Simulation summary

According to TASK, GaSc7N8 [I4/mmm] has a calculated smallest direct gap of 1.001 eV.

According to r²SCAN-L, AlScN2 [R-3m] (+3% isotropic strain within the (0001) plane) has a calculated smallest direct gap of 1.989 eV.

According to HSE06 hybrid DFT, CaBa2Sb2 [P-3m1] (fixed Ba2SrSb2 cell) has a calculated smallest direct gap of 0.861 eV.

According to HSE06 hybrid DFT, K3PSe3S [Cm] has a calculated smallest direct gap of 3.386 eV.

At the GLLB-SC level, In4Se5S [Cm] (ε = +2.4% along [010], all other strain components zero) shows a calculated smallest direct gap of 1.417 eV.

According to GW (G₀W₀@PBEsol), MgCN2 [P6_3/mmc] (applied [1-100]–[0001] shear of +2.25%) has a calculated smallest direct gap of 6.251 eV.

According to TASK, delafossite GaCuO2 has a calculated smallest direct gap of 2.579 eV. As measured, GaCuO2 (Pna21) has a band gap of 1.47 eV (powder, diffuse reflectance absorption edge).

According to HSEsol, Ge5SSe3Te [R3m] (+1% biaxial strain in the (0001) plane, other dimensions held) has a calculated smallest direct gap of 0.695 eV.

At the GGA-PBEsol level, HfSi3C4 [R3m] shows a calculated smallest direct gap of 1.367 eV.

According to HSE06 hybrid DFT, Cd2SiS4 [I-42m] (fixed Hg2SiS4 cell) has a calculated smallest direct gap of 3.638 eV.

At the r²SCANh level, ScAl5N6 [P3m1] (-1.5% biaxial strain in the (0001) plane) shows a calculated smallest direct gap of 4.067 eV.

At the DD-RSH-CAM+SOC level, Y2C3N6 [C2/m] shows a calculated smallest direct gap of 4.792 eV.

According to HSE06 hybrid DFT, Lu2O2Te [P-3m1] (-0.5% isotropic strain within the (10-10) plane) has a calculated smallest direct gap of 1.155 eV, an energy relative to the unstrained cell of 0.609 meV/atom and a mean in-plane stress, positive in tension of -1.095 GPa.

According to PBEsol0, GaIn3O6 [Cmc2_1] (under 12 GPa pressure) has a calculated smallest direct gap of 3.227 eV.

According to r2SCAN meta-GGA, Cu6SnMoSe4S4 [Imm2] has a calculated smallest direct gap of 0.527 eV.

According to HSE12s, In4ZnAs4S [R3m] has a calculated smallest direct gap of 0.589 eV and a hole mass (harmonic mean over directions) of 0.125 m_e.

At the r2SCAN meta-GGA level, Sn3HfO8 [P2/m] shows a calculated smallest direct gap of 2.381 eV.

At the HSE06 hybrid DFT level, AuKCsAs [Ama2] (fixed RbKAuAs cell) shows a calculated smallest direct gap of 1.682 eV.

According to r2SCAN meta-GGA, Cd2YPO6 [R-3] has a calculated smallest direct gap of 2.589 eV.

According to HSE06 hybrid DFT, GaB4As3PSb [P1] (-2.4% uniaxial strain along [100]) has a calculated smallest direct gap of 2.577 eV.

According to AM05, ZnSiSb2 [Pna2_1] has a calculated smallest direct gap of 0.391 eV.

According to r²SCANh, Ga3InSc2N6 [P-3m1] (fixed Sc2InAl3N6 cell) has a calculated smallest direct gap of 2.905 eV.

At the mTASK level, AlNaTe2 [P-4m2] shows a calculated smallest direct gap of 3.232 eV.

According to HSE06 hybrid DFT, In2SMoO8 [Cmmm] has a calculated smallest direct gap of 1.928 eV and a hole mass (harmonic mean over directions) of 1.812 m_e.

At the DD-RSH-CAM level, Al4GaP5 [I-4] (-1.6% isotropic strain within the (001) plane) shows a calculated smallest direct gap of 2.640 eV.

At the GW (G₀W₀@PBE) level, GaAl2P3 [P3m1] (+3% uniaxial strain along [0001]) shows a calculated smallest direct gap of 2.845 eV.

At the TPSSh level, AuNCO [Cmcm] (on the lattice of AgNCO) shows a calculated smallest direct gap of 1.655 eV.

According to evGW@r²SCAN, GaBP2 [R3m] (+2% isotropic strain within the (0001) plane) has a calculated smallest direct gap of 2.061 eV.

At the HSE06 hybrid DFT level, Bi4Mg4Rb2KCs [I4mm] shows a calculated smallest direct gap of 0.948 eV, a hole mass (harmonic mean over directions) of 0.425 m_e, a shear modulus (Hill average) of 11.97 GPa, a Young's modulus (Hill average) of 29.44 GPa, an elastic constant C11 of 44.58 GPa and an elastic constant C12 of 8.59 GPa.

At the HSE06 hybrid DFT level, ZnSiPSb [Cc] shows a calculated smallest direct gap of 1.462 eV.

According to HSE06 hybrid DFT, Ag2Cu2TiTe4 [I-42m] has a calculated smallest direct gap of 1.789 eV.

According to optB88-vdW, Ti2In2O7 [C2/m] (-2% isotropic strain within the (001) plane) has a calculated smallest direct gap of 3.051 eV.